Simulation summary

According to PBEsol+DMFT, FeCo₄Pd₆Cu in Pmm2 has a highest long-lived on-site d-electron moment in the paramagnetic (PM) phase of 2.889 μB and a largest instantaneous d-electron local moment of 3.012 μB.
At the HSE level, a (010) surface slab of TiRh₂ (ca. 8 Å thick, outermost rhodium exchanged for nickel) shows a workfunction of 4.05 eV.
According to vdW-DF3-opt2, TiGeO₄ in I4₁/a has a volume of 9.6 Å³/atom.
When RuSi (P213) is measured, the band gap is 0.31 eV (activated resistivity). According to mBJ, FeSi-type ruthenium monosilicide has a theoretical largest spacing between adjacent energy levels near the Fermi level of 0.247 eV and a theoretical HOMO-LUMO energy gap ΔE_HL of 0.247 eV.
At the GGA-PBEsol level, the (11-20) surface of SnGe4SSe4 in R3m (3.9 Å film) shows a theoretical VBM–CBM gap of 1.04 eV.
At the GGA-PBEsol level, a (010) film of Nb3Ru (about 9 Å thick ({110} on the underlying cubic axes)) shows a unit-cell parameter a of 3.196 Å, a b-axis lattice constant of 9.079 Å, a nearest-neighbor distance averaged over all atoms of 2.687 Å and a thickness between the outermost atoms of 6.763 Å.
At the r²SCAN level, the (11-20) InCrO₂ surface in R-3m (film thickness 7.5 Å) shows a workfunction of 3.69 eV.
At the rVV10 level, a two-dimensional structure of Ni₃GaTe₂ in P6₃/mmc (4 ML) shows a workfunction of 4.45 eV.
According to MACE-MPA-0+D3(BJ) (machine-learned potential), Ga₇AlP₄As₄ in P3m1 has a bulk modulus B_0 of 83 GPa.
According to GGA-PBEsol, the (110) surface of Nb2Mo3 in P4/mmm (4.5 Å film) (remark: doubtful) has a D(E) averaged from about 0.2 eV below to about 0.2 eV above E_F of 1.528 states/eV per atom.
According to HSE, the (100) HoSF surface in P4/nmm (film thickness 3.7 Å) has a net magnetic moment μ of 1.33 μB per atom.
At the r²SCAN level, a neutral nickel antisite on the silver site in Ni₇Ag₂ in P-31m (27-atom simulation cell) shows a D(E) averaged from about 0.4 eV below to about 0.4 eV above E_F of 1.135 states/eV per atom, a DOS spin polarization near E_F of -70.62 %, a net spin magnetic moment per cell of 14.46 μB and a maximum local spin moment of 0.725 μB.
In the lab, ScCuO2 (R-3m) shows a volume of 12.75 Å³/atom (diffraction). At the HSE level, delafossite ScCuO2 in R-3m shows a volume of 12.9 Å³/atom.
According to GGA-PBEsol, ZnGa₂Se₂S₂ in P-42m has a volume of 21.8 Å³/atom.
At the MS1 level, PbSnTeS in Pmmm shows a volume of 29.5 Å³/atom.
According to HSE, the (100) CsHO surface in Pnma (film thickness 6.6 Å) has an E_surf of 0.15 J/m2.
At the GGA-PBEsol level, the (001) Ti₂Nb surface in I4/mmm (film thickness 13.1 Å) shows an E_surf of 1.74 J/m2.
According to r²SCAN, a vanadium-on-copper substitution in stannite copper zinc germanium selenide in I-42m (sublattice concentration 1/8) has a ΔE_sub of 0.42 eV.
According to HISS, Y substituting for Nb in A15 Nb3Al in Pm-3n (1 in 24) has a D(E) averaged from about 0.4 eV below to about 0.4 eV above E_F of 0.738 states/eV per atom.
At the r²SCAN level, a neutral arsenic antisite on the aluminum site (site 2 of 2) in Ga₃Al₄As₇ in R3 (28-atom simulation cell) shows a theoretical largest spacing between adjacent energy levels near the Fermi level of 0.654 eV and a theoretical HOMO-LUMO energy gap ΔE_HL of 0.654 eV.
At the TM level, MnIr₂Co in I-4m2 shows a net magnetic moment μ of 0.65 μB per atom.
According to N12, the (100) surface plane of copper germanium sulfide (Cu₂GeS₃) in Imm2 (film thickness 3.7 Å) (remark: doubtful: it includes the strain energy of another functional's geometry) has an E_surf of 0.22 J/m2.
According to TM, ordered Zr₀.₇₅Ti₁.₂₅Si in Pm has a D(E) averaged from about 0.4 eV below to about 0.4 eV above E_F of 0.647 states/eV per atom.
According to OFR2, Ta₃Te₄ in P6₃/m (remark: doubtful: it includes the strain energy of another functional's geometry) has an E_f of -0.33 eV atom⁻¹.
At the vdW-DF3-opt2 level, a (100) surface slab of palladium tetrafluoride (PdF₄) (ca. 12 Å thick, outermost fluorine exchanged for chlorine) shows an ionization potential of 8.06 eV.
At the GGA-PBEsol level, the (11-20) CaZrP₂ surface in R3m (film thickness 5.7 Å) shows an electron affinity χ of 3.92 eV.
At the vdW-DF2 level, Ti₄Pt₄AlInSb₂ in I-4 shows a theoretical VBM–CBM gap of 0.73 eV.
According to HSE, a tellurium-on-polonium substitution in HgAl₂Po₄ in I-4 (sublattice concentration 1/20) has a theoretical largest spacing between adjacent energy levels near the Fermi level of 0.961 eV and a theoretical HOMO-LUMO energy gap ΔE_HL of 0.961 eV.
At the HSE level, the (100) TaSn₂ surface in Fddd (film thickness 7.0 Å) shows a workfunction of 4.17 eV.
At the GGA-PBEsol level, the (11-20) Hf₂TaC₂N surface in P3m1 (film thickness 8.0 Å) shows a workfunction of 3.46 eV.
At the PBEsol+D3 level, a bismuth-on-silicon substitution in ordered Sn₁.₅Si₁.₅N₄ in P-6 (sublattice concentration 1/6) shows a theoretical HOMO-LUMO energy gap ΔE_HL of 0.000 eV.
At the HSE level, a hafnium-on-tantalum substitution (site 3 of 3) in ZrTa₅Al₂C₄ in P-3m1 (sublattice concentration 1/20) shows a ΔE_sub of -0.53 eV.